First-principles data

Crystal, Space group, Case, experiment, Method, Remark, Result
SrCuAgGeS3Se, P1, at a pressure of 2 GPa, -, BEEF-vdW, -, volume 22.1 Å³ per atom
thallium vanadium selenide (Tl3VSe4), I-43m, -, -, r²SCAN, -, formation energy -0.66 eV per atom
Mg5GaSn intermetallic, P4/mmm, -, -, PET-OMAD-S (machine-learned potential), -, lowest optical phonon at the zone centre (negative if imaginary) 77.78 cm⁻¹
Pt7Cu intermetallic, Fm-3m, -, -, GGA-PBEsol, -, electron-phonon coupling constant λ 0.400; electrons' mean free path at 300 K 7.150 nm
ErMnCo4 intermetallic, F-43m, -, -, OFR2, -, net magnetic moment 2.08 μB per atom
MgTaCo2 intermetallic, P4/mmm, -, -, HSE, doubtful; without LO-TO splitting, highest zone-center phonon frequency 270 cm⁻¹
AuBiOSe, P4/nmm, -, -, MACE-MPA-0+D3(BJ) (machine-learned potential), without LO-TO splitting, highest zone-center phonon frequency 388 cm⁻¹
aluminium niobate, P2/c, -, -, GGA-PBEsol, -, shear modulus (Hill average) 91.95 GPa; Young's modulus (Hill average) 240.9 GPa; highest zone-centre vibration of the computed cell 830.7 cm⁻¹; Poisson's ratio (Hill average) 0.310; longitudinal speed of sound in a polycrystal 8.102 km/s; transverse speed of sound in a polycrystal 4.253 km/s
ScGaAl3N5, Imm2, -, -, PET-OMat-S (machine-learned potential), -, shear modulus (Hill average) 88.40 GPa; Young's modulus (Hill average) 226.5 GPa; Poisson's ratio (Hill average) 0.281; longitudinal speed of sound in a polycrystal 8.743 km/s; transverse speed of sound in a polycrystal 4.825 km/s; elastic Debye temperature 706.8 K
ordered AlTe0.5Se0.5, C2, -, -, SevenNet-l3i5 (machine-learned potential), -, volume 22.4 Å³ per atom
sodium yttrium bismuth oxide (Na2YBiO4), P2/m, -, -, HSE, without LO-TO splitting, highest zone-center phonon frequency 490 cm⁻¹
Ca2Sb2O7, C2/m, -, -, r2SCAN+D3(BJ), doubtful: it includes the strain energy of another functional's geometry, formation energy -2.22 eV per atom
ZnCdSn2P3As, P1, -, -, DD-r2SCANH, -, computed band gap 1.19 eV
SnSiO3, R-3, using the ZnSiO3 cell parameters, -, DD-r2SCANH, "doubtful: a control may not isolate what it is meant to, or may not be quite as described", computed smallest direct gap 1.739 eV
BiCuSeTe, R-3m, -, -, r²SCAN, -, mean electron effective mass 0.10 electron masses
silicon monophosphide, R-3m, at a pressure of 3 GPa, SiP (Cmc21) at ambient pressure: highest zone-centre phonon = 554 cm⁻¹ (polarised Raman), r2SCAN+D3(BJ), without LO-TO splitting, highest zone-center phonon frequency 578 cm⁻¹